DFT results

CaRh2O6 (space group P-31m, No. 162)
functional: DFT-LDA
remark: doubtful; without LO-TO splitting
maximum zone-center phonon frequency (no LO-TO splitting): 645 cm^-1

ordered Cs0.25K0.75Cl (space group Cmmm, No. 65), biaxially strained by +1.5% in the (010) plane
functional: PET-OMAD-S (machine-learned potential)
remark: without LO-TO splitting
maximum zone-center phonon frequency (no LO-TO splitting): 152 cm^-1

K2AlTlTe4 (space group I-42m, No. 121)
functional: DFT-LDA
remark: without LO-TO splitting
maximum zone-center phonon frequency (no LO-TO splitting): 290 cm^-1

CoCrF6 (space group R-3), on the lattice of CoWF6
functional: PET-OMat-S (machine-learned potential)
remark: without LO-TO splitting
maximum zone-center phonon frequency (no LO-TO splitting): 663 cm^-1

ordered ZnS0.25Te0.75 (space group Amm2, No. 38)
functional: PET-OMat-S (machine-learned potential)
remark: without LO-TO splitting
maximum zone-center phonon frequency (no LO-TO splitting): 243 cm^-1

PdPt5Ag2 (space group Immm, No. 71), -1.6% [001] uniaxial strain
functional: PET-OMat-S (machine-learned potential)
remark: without LO-TO splitting
maximum zone-center phonon frequency (no LO-TO splitting): 211 cm^-1

MgTlAsCl6 (space group P312, No. 149)
functional: r²SCAN
remark: without LO-TO splitting
maximum zone-center phonon frequency (no LO-TO splitting): 303 cm^-1

SrCuPtGa2 (space group I-4m2, No. 119)
functional: GGA-PBEsol
remark: without LO-TO splitting
maximum zone-center phonon frequency (no LO-TO splitting): 219 cm^-1

Y2InSbO7 (space group Ama2, No. 40)
functional: MACE-MPA-0 (machine-learned potential)
remark: without LO-TO splitting
maximum zone-center phonon frequency (no LO-TO splitting): 785 cm^-1

TiNbMoPt (space group F-43m)
functional: BEEF-vdW
remark: without LO-TO splitting
maximum zone-center phonon frequency (no LO-TO splitting): 221 cm^-1

LuAu5 (space group F-43m, No. 216)
functional: r²SCAN
remark: without LO-TO splitting
maximum zone-center phonon frequency (no LO-TO splitting): 236 cm^-1

ZrAuAl2 (space group P4/mmm, No. 123)
functional: PET-OMAD-S (machine-learned potential)
remark: without LO-TO splitting
maximum zone-center phonon frequency (no LO-TO splitting): 322 cm^-1

Sn3SeS5 (space group P3m1, No. 156), (0001) in-plane biaxial strain of +1.5%, no out-of-plane cell relaxation
functional: rVV10
remark: without LO-TO splitting
maximum zone-center phonon frequency (no LO-TO splitting): 312 cm^-1

TaAs2 (space group P6222), at 10 GPa
functional: HSE
remark: without LO-TO splitting
maximum zone-center phonon frequency (no LO-TO splitting): 241 cm^-1
observed: TaAs2 (C2/m): highest zone-centre phonon = 286 cm⁻¹ (by Raman scattering, on a single crystal)

Zn6Se5O (space group Pm)
functional: GGA-PBEsol
remark: without LO-TO splitting
maximum zone-center phonon frequency (no LO-TO splitting): 440 cm^-1

A15 V3Si (space group Pm-3n, No. 223), -3% [110] uniaxial strain
functional: PET-MAD-S 1.6 (machine-learned potential)
remark: without LO-TO splitting
maximum zone-center phonon frequency (no LO-TO splitting): 382 cm^-1

CsAcSe2 (space group P6_3/mmc, No. 194), in the unit cell of CsAcS2
functional: GGA-PBEsol
remark: without LO-TO splitting
maximum zone-center phonon frequency (no LO-TO splitting): 180 cm^-1

SeOF2 (space group P2_1/m, No. 11), under 1 GPa pressure
functional: HSE06+D3
remark: without LO-TO splitting
maximum zone-center phonon frequency (no LO-TO splitting): 1050 cm^-1

Ba3OS2 (space group P-3m1, No. 164), +1.6% [1-100] uniaxial strain
functional: r²SCAN
remark: without LO-TO splitting
maximum zone-center phonon frequency (no LO-TO splitting): 298 cm^-1

C54 TiGe2 (space group Fddd), -1% biaxial strain in the (001) plane
functional: GGA-PBEsol
remark: without LO-TO splitting
maximum zone-center phonon frequency (no LO-TO splitting): 316 cm^-1

Ni4N (space group Pm-3m, No. 221), biaxially strained by +1.2% in the (001) plane
functional: r²SCAN
remark: without LO-TO splitting
maximum zone-center phonon frequency (no LO-TO splitting): 639 cm^-1

Cu2CdSnS2Se2 (space group C2, No. 5)
functional: r²SCAN
remark: without LO-TO splitting
maximum zone-center phonon frequency (no LO-TO splitting): 324 cm^-1

InB4N5 (space group I-4m2)
functional: SG4
remark: without LO-TO splitting
maximum zone-center phonon frequency (no LO-TO splitting): 1133 cm^-1

La4Ag3Zn (space group P4/mmm, No. 123), under 8 GPa pressure
functional: HSE
remark: without LO-TO splitting
maximum zone-center phonon frequency (no LO-TO splitting): 145 cm^-1